DFT results

Within PBEsol+D3, the (11$\bar{2}$0) facet of MgS$_{4}$SeZn$_{4}$ (#160) (thickness t = 3.9 Å) is found to have a computed band gap of 3.4 eV.
Within HSE06@PBE, a sheet of WSeTe (P-3m1) (2 layers) is found to have a computed band gap of 1.5 eV.
Within HSE06@PBE, the (11$\bar{2}$0) facet of CdS$_{2}$Zn (#156) (thickness t = 6.0 Å) is found to have a computed band gap of 3.2 eV.
Within DFT-HSE06, the (010) facet of AlAs$_{2}$Ga$_{2}$Sb (#8) (thickness t = 4.2 Å) is found to have a computed band gap of 2.2 eV.
The (101) facet of tetragonal zirconia (thickness t = 5.9 Å) was studied in GLLB-SC, where its computed band gap equals 6.8 eV. When bulk ZrO2 (tetragonal, P42/nmc) is measured, the band gap is 5.78 eV (direct).
An ultrathin sheet of PtSe$_{4}$Sn (#10) (2 layers thick) was studied in r²SCAN+SOC, where its computed band gap equals 0.9 eV.
A (11$\bar{2}$0) thin film of AsGaInN (roughly 7 angstroms thick, using the ordered phase's crystallographic axes, outermost arsenic atoms replaced by antimony) was studied in DFT-HSE06, where its computed band gap equals 0.5 eV.
Within DFT-PBE, the (110) facet of MoNW (#74) (thickness t = 7.4 Å) is found to have a computed band gap of 0.0 eV.
An ultrathin sheet of Ge$_{4}$H (outermost H replaced by F) was studied in DFT-PBEsol, where its computed band gap equals 0.0 eV.
Within revPBE, AlGa$_{3}$H$_{4}$Si$_{4}$Sr$_{4}$ (#156) is found to have a computed band gap of 0.5 eV.
ceria (CeO$_{2}$) (#225) was studied in PBE+D3, where its computed band gap equals 2.0 eV. In the lab, it shows a band gap of 3.2 eV (fluorite, single crystal, UV-visible absorption).
An ultrathin sheet of S$_{4}$SnTa was studied in DFT-PBE, where its computed band gap equals 0.0 eV.
Within DFT-PBEsol, the (10$\bar{1}$0) facet of wurtzite magnesium telluride (thickness t = 11.9 Å) is found to have a computed band gap of 2.4 eV. When bulk MgTe (β, wurtzite, P63mc) is measured, the band gap is 3.49 eV (direct).
Within DFT (LDA), the (11-20) surface of HfTaC2 (R-3m) (9.5 Å film) is found to have a computed band gap of 0.0 eV.
Within DFT-r2SCAN, the (10$\bar{1}$0) facet of AlInO$_{3}$ (#194) (thickness t = 5.6 Å) is found to have a computed band gap of 2.1 eV.
Within HSE06+D3(BJ), the (001) facet of m-hafnium oxide (thickness t = 5.3 Å) is found to have a computed band gap of 5.9 eV. In the lab, bulk HfO2 (P21/c) shows a band gap of 5.9 eV.
Within DFT-PBE, HfO$_{8}$TiZr$_{2}$ (#71) is found to have a computed band gap of 2.7 eV.
The (10$\bar{1}$0) facet of Mg$_{2}$S$_{3}$Sn (#164) (thickness t = 6.6 Å) was studied in r²SCAN+D3(BJ), where its computed band gap equals 2.5 eV.
Within GLLB-SC, GeN$_{4}$SiSn (#11) is found to have a computed band gap of 3.0 eV.
AgF$_{2}$Li (#31) was studied in HSEsol, where its computed band gap equals 2.9 eV.
The (10$\bar{1}$0) facet of R8 silicon (#148) (8.9 Å slab, dangling bonds saturated with H) was studied in DFT (LDA), where its computed band gap equals 0.7 eV. In experiments on bulk Si (phase not stated), the band gap is 1.12 eV (indirect, intrinsic).
The (010) surface of In3Al2GaP3As3 (Cm) (6.1 Å film) was studied in PBE0@PBE, where its computed band gap equals 1.7 eV.
Within HSE06@PBE, the (010) facet of YNbO$_{4}$ (yttrium niobate) (#44) (thickness t = 13.2 Å) is found to have a computed band gap of 5.5 eV. Measurements on bulk YNbO4 (C2/c) find a band gap of 4.1 eV (powder, absorption edge and luminescence excitation).
The (010) facet of H$_{4}$HfZr (#12) (thickness t = 5.3 Å) was studied in r²SCAN+rVV10, where its computed band gap equals 0.0 eV.
Within DFT (LDA), a sheet of InGaSSe (P3m1) (1 layer) is found to have a computed band gap of 1.2 eV.
The (11$\bar{2}$0) facet of N$_{2}$NbTa (#187) (thickness t = 5.8 Å) was studied in DFT-PBE, where its computed band gap equals 0.0 eV.
Within PBE+D3(BJ), an ultrathin sheet of O$_{4}$Pb$_{3}$Sn (#6) (2 layers thick) is found to have a computed band gap of 1.6 eV.
An ultrathin sheet of rhombohedral molybdenum disulfide (2 layers thick) was studied in HSE06@PBE, where its computed band gap equals 1.8 eV.
Within PBEsol+D3, a (10$\bar{1}$0) thin film of ZnTe (zinc telluride) (thickness ~7 Å, Se replacing the outermost Te atoms) is found to have a computed band gap of 2.1 eV.
Within DFT-PBE, GaPb$_{2}$Sn$_{2}$ (#13) is found to have a computed band gap of 0.0 eV.
The (010) facet of orthorhombic magnesium silicon nitride (#33) (thickness t = 13.0 Å) was studied in DFT-HSE06, where its computed band gap equals 4.2 eV. In experiments on bulk MgSiN2 (wurtzite-type superstructure, orthorhombic, Pna21), the band gap is 5.6 eV (powder, X-ray absorption and emission spectroscopy).
The (110) surface of Ti (Fm-3m) (5.7 Å film) was studied in DFT-r2SCAN, where its computed band gap equals 0.0 eV. Measurements on bulk Ti (P63/mmc) find a band gap of 0 eV (a metal, no gap).